Computed values

We ran PBE0@PBE on double perovskite WZnSr₂O₆ (P2₁/c) and found that its calculated smallest direct gap is 5.852 eV.

We ran PBE on a (001)-cut slab of CoIr (about 9 Å thick ({311} on the underlying cubic axes)) and found that its magnetic moment is 0.79 μB/atom.

We ran r2SCAN+rVV10 on a Ni(Zn) center (site 2 of 2) in Zn₂MgO₃ (Cmc2₁) (1 in 8) and found that its net spin moment of the cell is 2 μB and its largest spin moment on one atom is 1.613 μB.

When PtS (P4₂/mmc) is calculated with PBE0, the calculated band gap is 2.22 eV. Experimentally, it has an optical gap of 0.8 eV (300 K, direct).

We ran PBEsol on SnCSi₄ (P1) and found that its transverse speed of sound in a polycrystal is 4.123 km/s and its elastic Debye temperature is 519.1 K.

We ran PBE on ZrHfCa₂S₆ (R3) and found that its volume is 23.9 Å³/atom.

When a Pb(Cu) center in CuHFCl (R3m) (under -1% of biaxial strain in the (0001) plane (on the ordered crystal's own axes), 1 in 8) is calculated with PBE0 (remark: doubtful), the calculated widest gap near the Fermi level is 1.530 eV and the net spin moment of the cell is 1 μB.

When YS (Immm) is calculated with PBEsol, the density of states within about 0.4 eV of the Fermi level is 0.423 states/eV per atom, the Drude plasma energy (mean over directions) is 7.015 eV and the resistivity times mean free path, ρλ (mean over directions) is 9.477 10⁻¹⁶ Ω m².

When Se (C2) is calculated with MACE-MPA-0+D3(BJ) (machine-learned potential), the bulk modulus is 21 GPa. When Se (P3221) is measured, the bulk modulus is 14.9 GPa (single crystal, high-pressure single-crystal X-ray diffraction).

We ran PBE+D3(BJ) on InSe (R3m) and found that its volume is 29.0 Å³/atom.

When a neutral Sc vacancy in L12 ScAl3 (Pm-3m) (32-atom cell, Sc-rich) is calculated with PBE (remark: doubtful: it includes the strain energy of another functional's geometry), the formation energy is 2.31 eV.

We ran r2SCAN on the (0001) Sc₂O₃ surface (R-3c) (7.2 Å film) and found that its mean distance to the nearest neighbour is 2.034 Å, its distance between the film's outermost nuclei is 4.619 Å and its shortest distance between two atoms is 1.961 Å.